Ti2CuAl (P3m1, No. 156) by SevenNet-0 (machine-learned potential) => bulk elastic modulus 111 GPa
V2H (I41/amd), -1% biaxial strain in the (001) plane by DFT-PBEsol => density of states N(E) averaged over approximately EF ± 0.4 eV 0.680 states/eV per atom, average in-plane normal stress (+ tensile, − compressive) -4.520 GPa
monoclinic CsH2PO4 (P21/m, No. 11), -0.75% biaxial strain parallel to (001) by DFT-PBE => a-axis length 4.917 Å, b 6.403 Å, c lattice constant 8.042 Å, volumetric mass density 3.134 g/cm^3, mean NN distance 1.484 Å, shortest O–neighbor distance in the first coordination shell 1.025 Å [measured: CsH2PO4 (P21/m): a = 7.912, b = 6.383, c = 4.88 Å (X-ray diffraction, on the paper's own axes); unstrained CsH2PO4 (P21/m): density = 3.304 g/cm³ (298 K)]
CdS (P63mc), on the lattice of CdSe by DFT (r2SCAN) => mean NN distance 2.655 Å, S-site bond length averaged over the 4 nearest neighbours 2.659 Å
Ta3Sn (Pm-3n, No. 223) by DFT-PBEsol => a-axis length 5.263 Å, volumetric mass density 15.07 g/cm^3, mean NN distance 2.709 Å, shortest Ta–neighbor distance in the first coordination shell 2.632 Å, longest Ta–X distance (X = first-shell neighbor) 3.223 Å [measured: a = 5.277 Å (A15, low state of order)]
InAl2P3 (Pmm2, No. 25), -1.2% biaxial strain parallel to (010) by GFN1-xTB (tight binding) => atomic volume 22.7 Å³/atom
Y2OSe2, 2D slab, keeping the Bi2OSe2 lattice by DFT (r2SCAN) => theoretical electronic band gap 0.73 eV
CuSbBr4 (P2/m, No. 10) by DFT (LDA) => a-axis length 6.197 Å, b 3.855 Å, c lattice constant 6.598 Å, volumetric mass density 5.328 g/cm^3, mean NN distance 2.612 Å, β (conventional cell) 93.20 degrees
ordered Hf0.6Zr0.4S0.6Se1.4 (P3m1, No. 156), +1.5% biaxial strain parallel to (0001) by r2SCAN+D3(BJ) => a-axis length 3.784 Å, c lattice constant 30.27 Å, volumetric mass density 6.048 g/cm^3, mean NN distance 2.646 Å, shortest Hf–neighbor distance in the first coordination shell 2.562 Å, longest Hf–X distance (X = first-shell neighbor) 2.688 Å
NbO2 (I41/amd, No. 141), -0.5% biaxial strain parallel to (110) by DFT-PBEsol => density of states N(E) averaged over approximately EF ± 0.2 eV 0.242 states/eV per atom, total energy per atom referenced to zero strain 0.618 meV atom⁻¹, average in-plane normal stress (+ tensile, − compressive) -1.391 GPa
TiNbCSi (R3m, No. 160) by PET-OMat-S (machine-learned potential) => VRH shear modulus G 47.58 GPa, polycrystalline Young's modulus (Hill) 130.2 GPa, elastic stiffness c11 245.9 GPa, elastic stiffness c12 107.6 GPa, elastic stiffness c13 125.9 GPa, elastic stiffness c33 277.3 GPa
ScZnInO4 (R3m, No. 160), +1.5% biaxial strain parallel to (11-20) by DFT-PBEsol => theoretical electronic band gap 1.66 eV
ZrBr2, 2D slab, keeping the ZrI2 lattice by DFT-PBEsol => valence band maximum below the vacuum level 4.16 eV
Ba2HfRuO6 (Fm-3m, No. 225), -0.75% uniaxial strain parallel to [001] by DFT-PBEsol => total magnetic moment per atom 0.20 Bohr magnetons per atom
Nb3VO8 (P2/m, No. 10), -4.5% biaxial strain parallel to (001) by SevenNet-0 (machine-learned potential) => atomic volume 11.8 Å³/atom
Si3Sb4 (P63/m, No. 176), -3% uniaxial strain parallel to [1-100] by DFT-PBEsol => total energy per atom referenced to zero strain 3.369 meV atom⁻¹, σ (uniaxial, tension positive) -1.124 GPa